Computed values

formula & space group & system & functional & remark & result & experiment \\
\hline
ZnBr3 & C2 & - & DFT (r2SCAN) & - & E$_{form}$ -0.91 eV/atom & - \\
In$_2$La$_3$Ge & P$\bar{3}$m1 & - & r2SCAN+SOC & - & near-Fermi-level density of states (DOS, window half-width ≈ 0.2 eV) 0.487 states/eV per atom & - \\
Cu$_7$Ru & Fm$\bar{3}$m & - & MS2 & doubtful: it includes the strain energy of another functional's geometry & E$_{form}$ 0.15 eV/atom & - \\
Al$_2$B$_2$P$_3$Sb & R3m & - & DFT (PBEsol) & - & E$_{form}$ -0.14 eV/atom & - \\
ZnMnV & I4mm & - & MACE-MPA-0 (machine-learned potential) & - & lowest q = 0 optical phonon frequency ν$_{opt}$ (minus sign if imaginary) 142.2 1/cm & - \\
AlInSc$_4$ & Amm2 & - & DFT (PBEsol) & - & mean atomic volume 21.5 Å3/atom & - \\
LuY$_2$Mg$_3$ & P4/mmm & - & DFT (r2SCAN) & - & near-Fermi-level density of states (DOS, window half-width ≈ 0.2 eV) 1.077 states/eV per atom; G$_H$ 27.39 GPa; Hill Young's modulus E$_H$ 68.30 GPa; elastic stiffness c11 60.09 GPa; elastic stiffness c12 36.68 GPa; elastic stiffness c13 37.46 GPa & - \\
GaVF$_6$ & R$\bar{3}$ & (0001) plane strained biaxially by +0.75% & HSE12s & - & calculated energy band gap 4.97 eV & - \\
AlB2-type MnB$_2$ & - & - & r2SCAN+rVV10 & - & near-Fermi-level density of states (DOS, window half-width ≈ 0.4 eV) 0.143 states/eV per atom; largest single-site spin moment (m$_{max}$) 3.034 μ_B & ordered moment = 2.6 μB (for Mn, 77 K) \\
FeB$_4$ & Immm & - & DFT (r2SCAN) & - & E$_{form}$ -0.07 eV/atom & - \\
ReAlPb & I4mm & - & r2SCANh & - & mean atomic volume 17.4 Å3/atom & - \\
NiGe & P213 & - & r2SCAN+SOC & - & near-Fermi-level density of states (DOS, window half-width ≈ 0.2 eV) 0.391 states/eV per atom & - \\
ZnCoBa$_2$O$_2$Se$_2$ & P3m1 & in the Sr$_2$CoZnO$_2$Se$_2$ lattice & DFT (PBEsol) & - & net magnetic moment μ 0.36 μB per atom & - \\
TaTiW2 & Fm-3m & - & DFT (r2SCAN) & without LO-TO splitting & highest optical phonon frequency at Γ 265 1/cm & - \\
Zn$_2$MgO$_3$ & P3m1 & - & DFT (r2SCAN) & - & mean atomic volume 11.8 Å3/atom & - \\
Pd$_2$Ni$_4$Mg$_3$Sb$_3$ & Imm2 & - & hybrid DFT (HSE06) & - & mean atomic volume 15.2 Å3/atom & - \\
Zn4SSeTe2 & P-42m & - & DFT (r2SCAN) & - & harmonic average of the effective mass of holes over crystal directions 0.267 m_0 & - \\
NbMo3 & P42/mmc & - & DFT (r2SCAN) & doubtful & electron-phonon coupling constant λ 0.577 & - \\
wurtzite ZnTe & - & (10$\bar{1}$0) plane strained biaxially by -2.4% & hybrid DFT (HSE06) & - & calculated energy band gap 2.22 eV & ZnTe (P63mc): band gap = 2.3 eV (nanostructure, micro-photoluminescence of single nanowires at room temperature) \\
GaCo$_2$Sr$_2$Ge & P4mm & - & DFT (PBEsol) & - & elastic stiffness c33 14.57 GPa; elastic stiffness c44 25.03 GPa; VRH Poisson's ratio 0.186; polycrystalline longitudinal elastic wave velocity v$_l$ 3.250 km s⁻¹; transverse elastic wave velocity in the polycrystal 2.018 km s⁻¹; θ$_D$ from elastic constants 236.8 K & - \\
GaInAg$_2$Te$_4$ & I$\bar{4}$ & pressure: 8 GPa & DFT (r2SCAN) & - & lattice parameter a 6.181 Å; unit-cell parameter c 11.89 Å; density 6.660 g cm⁻³; average nearest-neighbor distance 2.593 Å & - \\
Ca$_2$LiNaAsP & Pm & 2:2 superlattice & DFT (r2SCAN) & - & E$_{form}$ -1.07 eV/atom & - \\
InAuTi$_4$C$_2$ & P$\bar{6}$m2 & - & MS2 & - & mean atomic volume 14.3 Å3/atom & - \\
L10 FePt & P4/mmm & +3% uniaxial strain along [100] & hybrid DFT (HSE06) & - & mean atomic volume 14.3 Å3/atom & unstrained FePt (P4/mmm): volume = 13.70 Å³/atom (diffraction) \\